First-principles data

| Compound | Space group | System | Theory | Remark | Result | measured |
|---|---|---|---|---|---|---|
| Bi3 Ga1 O36 Ta12(010) slab | Cm | - | DFT-r2SCAN | - | surface formation energy 0.78 J m-2 | - |
| NaMgSb | P4/nmm | - | DFT-r2SCAN | - | cell volume per atom 27.3 A^3/atom | volume 27.57 Å³/atom (diffraction) |
| Hf2(CN2)N2 | P-3m1 | - | r2SCAN+rVV10 | - | shear modulus 26 GPa; E 75 GPa | - |
| Ba5 O1 S4 | I4 | - | r2SCAN+rVV10 | - | crystallographic density Dx 4.53 g cm⁻³; decomposition energy ΔEd (compound minus competing phases) 62 meV/atom; cohesive energy 5.09 eV/atom | - |
| dinickel nitride (Ni₂N) | P4/mmm | nitrogen interstitial | DFT-r2SCAN | - | single-atom nitrogen binding energy in the host -1.84 eV; relaxation volume of one N interstitial 5.4 Å^3; net cell magnetic moment change ΔM for one added N atom 0.00 μ_B | - |
| Cs1 Dy1 Se3 Zn1 | Cmcm | - | DFT-r2SCAN | 4f levels left out | calculated band gap 2.63 eV | - |
| ZrTiIr | Imma | - | DFT-r2SCAN | - | magnetic moment 0.00 Bohr magnetons per atom | - |
| CrB-type LaGa | Cmcm | (010) surface | DFT-r2SCAN | on (010), next to Ga and La | r²SCAN barrier height ΔE‡ for dissociating adsorbed CO₂ 0.72 eV; ETS(CO₂ dissociation, r²SCAN) -1.77 eV | - |
| Y3Si6N11 | P4bm | - | DFT-HSE06 | - | calculated band gap 4.31 eV | - |
| ordered Rb₀.₇₅Na₀.₂₅O₂ | I4̄2m | - | r2SCAN+rVV10 | - | maximum atomic magnetic moment μ_max 0.32 μ_B; saturation magnetisation μ_0M_s 0.00 T; min(E_non-FM) − EFM -3 meV per magnetic atom | - |
| Fe1 Ge1 Sc1(112̄1) slab | P6̄2m | - | RPBE | - | E_ads(O) from RPBE -2.385 eV | - |
| Zr4Al2S | C2/m | - | DFT-r2SCAN | - | magnetic moment 0.00 Bohr magnetons per atom | - |
| O8 Ru1 Ti3(001) slab | Immm | - | DFT-r2SCAN | - | surface formation energy 0.72 J m-2 | - |
| K2 Sn1 Te3(001) slab | Cmce | - | band alignment in G0W0 (on r2SCAN's bands) | about 0.4 eV less on a face of like energy | ionization energy (G0W0) 6.35 eV; G0W0 electron affinity of the most stable surface 4.40 eV | - |
| Na2ReBr6 | R-3 | - | r2SCAN+rVV10 | - | layer exfoliation energy 11.7 meV/Å^2 | - |
| Si4 Y3 | Immm | treated as non-magnetic | DFT-r2SCAN | - | formation enthalpy -0.80 eV/atom | - |
| C2 Hf3(010) slab | Fddd | - | DFT-r2SCAN | - | surface formation energy 2.09 J m-2 | - |
| Er4 O12 Zr3 | P1̄ | start: r²SCAN | GW (G0W0 from r2SCAN) | 4f levels left out | calculated band gap 6.44 eV | - |
| MgIn2SnAs4 | I-42m | - | r2SCAN+rVV10 | - | magnetic moment 0.00 Bohr magnetons per atom | - |
| In1 S6 Sc3 | R3 | - | G0W0 from r2SCAN | - | calculated Eg^QP (G₀W₀) 2.74 eV | - |
| Ga1 Ni1 Sc1 | Pnma | - | DFT-r2SCAN | - | magnetic moment 0.00 Bohr magnetons per atom | - |
| Os3Rh | P-6m2 | - | DFT-r2SCAN | - | magnetic moment 0.00 Bohr magnetons per atom | - |
| Mg1 N6 Ti5 | C2/m | - | DFT-r2SCAN | - | *CO adsorption energy ΔE from r2SCAN -0.66 eV | - |
| S6 Sc1 Ta2 | P3̄1m | - | r2SCAN+rVV10 | - | crystallographic density Dx 5.39 g cm⁻³; decomposition energy ΔEd (compound minus competing phases) 27 meV/atom; cohesive energy 5.78 eV/atom; Fermi-level density of states 0.44 per eV per atom | - |